Computed values

With GGA-PBEsol, we obtain for YLaO2H2 in P-4m2 (2 + 2 superlattice) an average volume per atom of 13.3 Å³/atom.
Experiment gives C (Fd-3m) a volume of 5.67 Å³/atom (303 K, diffraction). With r²SCAN+rVV10, we obtain for C in R-3m an average volume per atom of 8.9 Å³/atom.
Calculations on InPdTiLi in F-43m with SevenNet-l3i5 (machine-learned potential) yield an average volume per atom of 16.2 Å³/atom.
With r²SCAN+D3(BJ), we obtain for Ga2AlInAsSb3 in Pm an average volume per atom of 28.5 Å³/atom.
With GGA-PBEsol, we obtain for Cd3MgS3Se in P3m1 (at 4 GPa) an average volume per atom of 23.6 Å³/atom.
With PET-OMAD-S+D3(BJ) (machine-learned potential), we obtain for MgZnS2 in I-42d an average volume per atom of 20.3 Å³/atom.
With GGA-PBEsol, we obtain for AlSiP in R3m (+1.5% biaxial strain in the (11-20) plane) an average volume per atom of 20.8 Å³/atom.
With GGA-PBEsol, we obtain for GaPt2Fe2 in C2/m an average volume per atom of 13.4 Å³/atom.
With SevenNet-0 (machine-learned potential), we obtain for In2Ga2AsP3 in R3m (at 2 GPa) an average volume per atom of 23.5 Å³/atom.
With r²SCAN, we obtain for MgZnCd5Te7 in Cm (at 1 GPa) an average volume per atom of 33.2 Å³/atom.
With LDA, we obtain for AlZrSc in P4/nmm an average volume per atom of 19.7 Å³/atom.
In experiments on BN (F-43m), the volume is 5.91 Å³/atom (diffraction). Calculations on w-BN in P63mc with r²SCAN yield an average volume per atom of 5.9 Å³/atom.
With r²SCAN+rVV10, we obtain for SnBr2 in C2/m an average volume per atom of 31.2 Å³/atom.
Calculations on AlSc2LaN4 in Pmmm with HSE06 yield an average volume per atom of 12.4 Å³/atom.
With GFN1-xTB (tight binding), we obtain for Sn5Si3 in Cm an average volume per atom of 29.0 Å³/atom.
Calculations on RuO4 in C2/c with rev-vdW-DF2 yield an average volume per atom of 15.3 Å³/atom.